{"formula": "monoclinic ordered Sr0.75Ca0.25Se2", "sg": "P2", "case": "uniaxially strained by +2.4% along [001]", "xc": "GGA-PBEsol", "total energy per atom referenced to zero strain [meV per atom]": 1.172, "uniaxial normal stress (compression negative) [GPa]": 0.576}
{"formula": "monoclinic Ta2VCN2", "sg": "Pm", "xc": "r²SCAN", "room-temperature resistivity [μΩ cm]": 32}
{"formula": "monoclinic ZrPtS2Se2", "sg": "Pm", "xc": "HSE06+D3(BJ)", "calculated band gap Eg [eV]": 0.9}
{"formula": "tetragonal Ti-Pd compound TiPd2", "sg": "I4/mmm", "xc": "HSE", "ΔEf [eV per atom]": -0.8}
{"formula": "Ni2SiO4 spinel", "case": "(111) plane strained biaxially by -1.5%", "xc": "HSE", "calculated band gap Eg [eV]": 4.6}
{"formula": "tetragonal Co-Ni-Cu compound CoNiCu", "sg": "I4mm", "xc": "r²SCAN", "ΔEf [eV per atom]": 0.1}
{"formula": "cubic CaTiF6 (calcium titanium fluoride)", "sg": "Fm-3m", "xc": "r2SCAN-L", "V/N [A^3/atom]": 17, "expt.": "CaTiF6 (R-3m): volume 16.99 Å³/atom (diffraction)"}
{"formula": "tetragonal Ag2GaO4 (silver gallium oxide)", "sg": "I41/a", "xc": "HSE", "density of states within about 0.4 eV of the Fermi energy [states/eV per atom]": 0.320}
{"formula": "rhombohedral LiInSeTe", "sg": "R3m", "xc": "r²SCAN", "a [Å]": 4.365, "c [Å]": 21.73, "crystal density [g cm⁻³]": 4.561, "average nearest-neighbor distance [Å]": 2.597}
{"formula": "cubic GeP2", "sg": "Pa-3", "xc": "DFT-LDA", "V/N [A^3/atom]": 17}
{"formula": "orthorhombic Ca2SnO4 (calcium tin oxide)", "sg": "Pbam", "xc": "GGA-PBEsol", "calculated Eg (direct) [eV]": 2.887, "expt.": "band gap 5.05 eV"}
{"formula": "monoclinic ZrW2S5Se", "sg": "Cm", "case": "(001) plane strained biaxially by +1.5%", "xc": "rev-vdW-DF2", "V/N [A^3/atom]": 21}